Calculated properties

We ran PBEsol on rhombohedral La4Zn2Ga intermetallic (R-3m, No. 166) (remark: without LO-TO splitting) and found that its highest zone-center phonon is 140 cm⁻¹.
We ran PBEsol on orthorhombic TaMo6Cr intermetallic (Cmmm, No. 65) and found that its density of states within about 0.2 eV of the Fermi level is 0.608 states/eV per atom, its shear modulus (Hill average) is 119.6 GPa, its Young's modulus (Hill average) is 312.3 GPa, its Poisson's ratio (Hill average) is 0.306, its longitudinal speed of sound in a polycrystal is 6.207 km/s and its transverse speed of sound in a polycrystal is 3.283 km/s.
We ran PBEsol on orthorhombic TaNbRu3 intermetallic (Cmmm, No. 65) and found that its formation energy is -0.15 eV per atom.
When tetragonal Ir4ZnGa3 intermetallic (P4/mmm, No. 123) is calculated with r2SCAN, the density of states within about 0.2 eV of the Fermi level is 0.152 states/eV per atom.
We ran r2SCAN on tetragonal Mg4ScAg5 intermetallic (P4/mmm, No. 123) and found that its density of states within about 0.2 eV of the Fermi level is 0.386 states/eV per atom.
We ran r2SCAN on monoclinic sodium tantalum fluoride (Na3TaF8) (C2/c, No. 15) (+2% (100) biaxial strain) and found that its lattice constant a is 11.46 Å, its lattice constant b is 5.421 Å, its lattice constant c is 11.28 Å, its density is 4.489 g/cm³, its mean distance to the nearest neighbour is 2.078 Å and its shortest distance from F to its first shell of neighbours is 1.999 Å. Experiment gives Na3TaF8 (C2/c) a = 11.52, b = 5.38, c = 11.21 Å (X-ray diffraction, on the paper's own axes).
We ran PBEsol on hexagonal lithium barium gold arsenide (LiBa2AuAs2) (P-6m2, No. 187) and found that its lowest optical phonon at the zone centre (negative if imaginary) is 63.17 cm⁻¹.
We ran PBEsol on tetragonal vanadium palladium silicide (VPd5Si) (P4/mmm, No. 123) (lattice parameters set to TiPd5Si values) and found that its transverse speed of sound in a polycrystal is 2.821 km/s and its elastic Debye temperature is 384.0 K.
When hexagonal ordered GaTe0.5Se0.5 (P-6m2, No. 187) is calculated with BLYP+D3(BJ) (remark: doubtful: it relaxed to a cell whose proportions differ from the given one's by over 8%), the shear modulus (Hill average) is 22.98 GPa, the Young's modulus (Hill average) is 57.52 GPa, the elastic constant C11 is 84.73 GPa, the elastic constant C12 is 24.81 GPa, the elastic constant C13 is 19.15 GPa and the elastic constant C33 is 58.63 GPa.
We ran rMS-RPBEl on trigonal V2CrS4Se2 (P3m1, No. 156) (remark: doubtful: it includes the strain energy of another functional's geometry) and found that its formation energy is -0.63 eV per atom.
We ran HSE06 on MnCdS2 (P-4m2) (remark: not the ground state) and found that its calculated band gap is 2.14 eV. In experiments on Mn0.5Cd0.5S (alloy), the optical gap is 2.24 eV (powder, direct-gap plot, (αhν)^2, diffuse reflectance Tauc plot).
We ran AM05 on rhombohedral nickel silver manganese oxide (NiAg2Mn2O6) (R3, No. 146) (at 2 GPa) and found that its magnetic moment is 0.18 μB per atom.
We ran PBEsol on Y2C3 (I-43d) (+1.6% uniaxial strain along [001]) and found that its density of states within about 0.4 eV of the Fermi level is 0.358 states/eV per atom, its energy relative to the unstrained cell is 2.116 meV/atom and its uniaxial stress, positive in tension is 3.776 GPa.
We ran PET-OMat-S (machine-learned potential) on lacunar spinel Ti4GaS8 and found that its longitudinal speed of sound in a polycrystal is 5.375 km/s, its transverse speed of sound in a polycrystal is 2.919 km/s and its elastic Debye temperature is 361.2 K.
We ran HSEsol on Ir3RhCo6 (P3m1) and found that its density of states within about 0.2 eV of the Fermi level is 0.400 states/eV per atom, its spin polarisation near the Fermi level is -7.08 % and its largest spin moment on one atom is 2.260 μB.
We ran HSE06 on Ti2Cr6C4AsP3 (Cm) (on the lattice of Ti2V6C4AsP3) and found that its magnetic moment is 0.89 μB per atom.
When cubic BaSrInSbO6 (F-43m, No. 216) is calculated with PBEsol, the volume is 13.8 Å³ per atom.
When trigonal ordered PtS0.2Se0.8Te (P3m1, No. 156) is calculated with r2SCAN+D3(BJ), the lattice constant a is 3.888 Å, the lattice constant c is 25.34 Å, the density is 9.815 g/cm³, the mean distance to the nearest neighbour is 2.597 Å, the shortest distance from Se to its first shell of neighbours is 2.547 Å and the longest distance from Se to its first shell of neighbours is 2.580 Å.
When cubic palladium selenide (PdSe2) (Pa-3, No. 205) is calculated with MACE-MPA-0 (machine-learned potential), the volume is 20.4 Å³ per atom. Experiment gives PdSe2 (Pbca) a volume of 21.20 Å³/atom (diffraction).
When tetragonal NbRu2Fe intermetallic (P4/mmm, No. 123) is calculated with PBEsol+DMFT, the calculated band gap is 0.00 eV.
We ran LDA on rhombohedral ordered CaNiSi0.75Ge0.25 (R3, No. 146) and found that its formation energy is -0.61 eV per atom.
We ran MACE-MPA-0 (machine-learned potential) on tetragonal Cs2CuAuCl2Br4 (I4/mmm, No. 139) (remark: without LO-TO splitting) and found that its highest zone-center phonon is 388 cm⁻¹.
We ran PBEsol on CoNi2CuSn4 (P3m1) and found that its calculated band gap is 0.00 eV.
We ran rVV10 on triclinic C5H5BrNO4Re (P-1, No. 2) and found that its lowest optical phonon at the zone centre (negative if imaginary) is 19.93 cm⁻¹.